DFT results

optPBE-vdW run on copper metasilicate [P2_1/m] (remark: not the ground state) finished: largest spin moment on one atom = 0.642 μB
GAM run on Hf1 Mn2 S8 Zr2 [C2/m] finished: largest spin moment on one atom = 4.465 μB, energy of mixing from Mn2Zr3S8 and Mn2Hf3S8 in the C2/m structure = -2.363 meV/atom
r2SCAN+D3(BJ) run on CuAu-ordered copper aluminum diselenide [P-4m2], Zn_Cu center, 1/8 substitution finished: largest spin moment on one atom = 0.064 μB
r²SCAN run on Cr1 F6 Ga1 In1 [C2] finished: largest spin moment on one atom = 3.320 μB
r2SCAN+rVV10 run on tetragonal spinel GeCu2O4 finished: largest spin moment on one atom = 0.687 μB [experimental value: ordered moment 0.89 μB (for Cu, 2 K, neutron powder diffraction)]
r²SCAN run on GdZnPO [R-3m], (11-20) surface, 7.8 Å film finished: largest spin moment on one atom = 6.899 μB
PBEsol+SOC run on CoC4N6 [P42/mnm] finished: largest spin moment on one atom = 2.489 μB, largest orbital moment on one atom, in size = 0.177 μB [experimental value: CoC4N6 (Pnnm): ordered moment 2.67 μB (for Co, neutron powder diffraction)]
HSE12s run on (101) Cl2 Co2 O4 Sr3 surface [I4/mmm], t_film = 11.4 Å (remark: doubtful: the run may have ended in a false, metastable or unconverged electronic or spin state) finished: largest spin moment on one atom = 2.664 μB
DD-RSH-CAM run on F5 In1 Mg1 [C2/c], V_F (q = 0) center (site 1 of 3), supercell of 28 atoms (remark: doubtful: differences from other cells or methods may come from unequal k-meshes, smearings or other settings) finished: largest spin moment on one atom = 0.157 μB
HSEsol run on TiVO4 [C2221], (110) surface, 9.2 Å film (remark: doubtful: the cells may differ in a second way, such as a distortion that only some of them made, so their differences needn't come from the stated change) finished: largest spin moment on one atom = 1.528 μB
PBEsol run on Cl6 Ir1 K2 Na1 [I4/m], H_i (q = 0) center, supercell of 30 atoms (remark: doubtful: two programs disagree under PBEsol) finished: largest spin moment on one atom = 0.522 μB
HSE06 run on O6 Pb2 Re1 Zn1 [I4/m] finished: largest spin moment on one atom = 0.918 μB
GAM run on double perovskite Sr2CoNbO6 [Fm-3m], Zn_Co center, 1/4 substitution finished: largest spin moment on one atom = 2.974 μB
MS1 run on Mn1 Na2 Se4 Si1 [P-4] finished: largest spin moment on one atom = 4.389 μB
r2SCAN+D3(BJ) run on Hf1 Te6 Ti2, ultrathin sheet (remark: doubtful) finished: largest spin moment on one atom = 0.029 μB
PBEsol run on (10-10) potassium chromium disulfide surface [P-3m1], t_film = 12.4 Å finished: largest spin moment on one atom = 2.727 μB
PBEsol run on MnCr2SnO6 [R3] finished: largest spin moment on one atom = 4.066 μB
r2SCAN+rVV10 run on (001) F1 Fe1 O3 Te1 surface [P2_1/c], t_film = 18.5 Å (remark: not the ground state) finished: largest spin moment on one atom = 4.053 μB
WC run on YZnFeO6 [P312] finished: largest spin moment on one atom = 2.149 μB
PBEsol+SOC run on (10-10) Cl6 Li1 Rb2 Ti1 surface [P-3m1], t_film = 6.0 Å finished: largest spin moment on one atom = 0.849 μB, largest orbital moment on one atom, in size = 0.088 μB
PBEsol run on Mo3 Na2 O16 Te3 [C2], V_O (q = 0) center (site 3 of 8), supercell of 24 atoms (remark: doubtful: the result may have an error that comes from the set-up or the analysis) finished: largest spin moment on one atom = 0.453 μB
HSE06 run on Cl6 Mg1 Mn2 [C2/m], ultrathin sheet, layer count 2 (remark: not the ground state) finished: largest spin moment on one atom = 4.612 μB
HSE06 run on F12 Mn1 Ta2 [P-1] finished: largest spin moment on one atom = 4.459 μB
r²SCAN run on (11-20) Au1 Co1 O2 surface [R-3m], t_film = 4.3 Å finished: largest spin moment on one atom = 2.653 μB
PBEsol run on CrZrTaC3 [Imm2], N substituting for C (site 1 of 3), 1 in 15 (remark: doubtful: the result may have an error that comes from the set-up or the analysis) finished: largest spin moment on one atom = 1.822 μB
PBEsol run on Ti7WO16 [P1] finished: largest spin moment on one atom = 0.555 μB
r2SCAN+D4 run on MgCu2P2O8 [P1] finished: largest spin moment on one atom = 0.724 μB
PBEsol+SOC run on EuHCl [P4/nmm] (remark: doubtful) finished: largest spin moment on one atom = 6.599 μB, largest orbital moment on one atom, in size = 0.130 μB
PBEsol run on molybdenum dioxide [Fm-3m] finished: largest spin moment on one atom = 1.401 μB
rVV10 run on Cl4 Mo1 O1 Tl1 [C2], ultrathin sheet, 1L finished: largest spin moment on one atom = 0.462 μB
HLE16 run on CoCNO2H5Cl2 [C2/c] finished: largest spin moment on one atom = 2.542 μB
HISS run on Mg2Cr2O7, (110) film, about 15 Å thick (on the ordered crystal's own axes), with Se for the outermost O finished: largest spin moment on one atom = 2.010 μB